First-principles data

With optB88-vdW, we obtain for Pt4S3Se5 (space group P3m1) (+3% shear strain between [0001] and [1-100]) a calculated band gap of 0.00 eV.
Calculations on H₂ZrWO₆ (space group R3̄) with PBEsol yield a calculated band gap of 2.05 eV.
Calculations on Ga₄PAs₃ (space group Pm) (at p = 1.5 GPa) with HSE06@PBE yield a calculated band gap of 1.57 eV. In the lab, Ga4PAs3 (alloy, F-43m) shows a band gap of 1.72 eV (film, photoluminescence).
Calculations on Sc₃Al₂GaN₆ (space group C2/m) with LDA yield a calculated band gap of 0.65 eV.
With PBE, we obtain for MgLaScO₄ (space group I4mm) (at p = 8 GPa) a calculated band gap of 2.71 eV.
With PBEsol, we obtain for MnCoIr (space group Imma) (remark: not the ground state) a calculated band gap of 0.00 eV.
Calculations on BaCaHf₂O₆ (space group P4/mmm) (at the lattice parameters of SrCaHf₂O₆) with HSE06@PBE yield a calculated band gap of 5.50 eV.
Calculations on SnGeO₄ (space group Cmmm) with HSE06@PBE yield a calculated band gap of 2.35 eV.